{"compound": "vacancy-ordered double perovskite Cs2SnBr6", "space_group": "Fm-3m", "method": "r2SCAN+rVV10", "volume per atom [A^3/atom]": 34.8}
{"compound": "BaAcTl2", "space_group": "Fm-3m", "system": "(1 1 1) surface", "method": "r2SCAN+rVV10", "surface energy per unit area [J/m2]": 0.73}
{"compound": "MgMoO3", "space_group": "P-1", "system": "(1 2 1) surface", "method": "r2SCAN", "surface energy per unit area [J/m2]": 1.42}
{"compound": "Ge(111) surface with a mixed 1:1:1 As/CN/P termination", "method": "HSE06", "E_vac − E_VBM [eV]": 7.04, "electron affinity χ_s [eV]": 6.29}
{"compound": "Th3N4", "space_group": "R-3m", "expt.": "volume = 16.94 Å³/atom (diffraction)", "method": "r2SCAN+rVV10", "volume per atom [A^3/atom]": 16.8}
{"compound": "Cs2Mg2(SO4)3", "space_group": "P2_13", "method": "r2SCAN", "computed energy band gap [eV]": 6.78}
{"compound": "stannite CuZn2GaSe4", "method": "r2SCAN+rVV10", "volume per atom [A^3/atom]": 22.0}
{"compound": "Ba3Ga3SiH", "space_group": "Imm2", "system": "(013) surface", "method": "r2SCAN+rVV10", "surface energy per unit area [J/m2]": 0.74}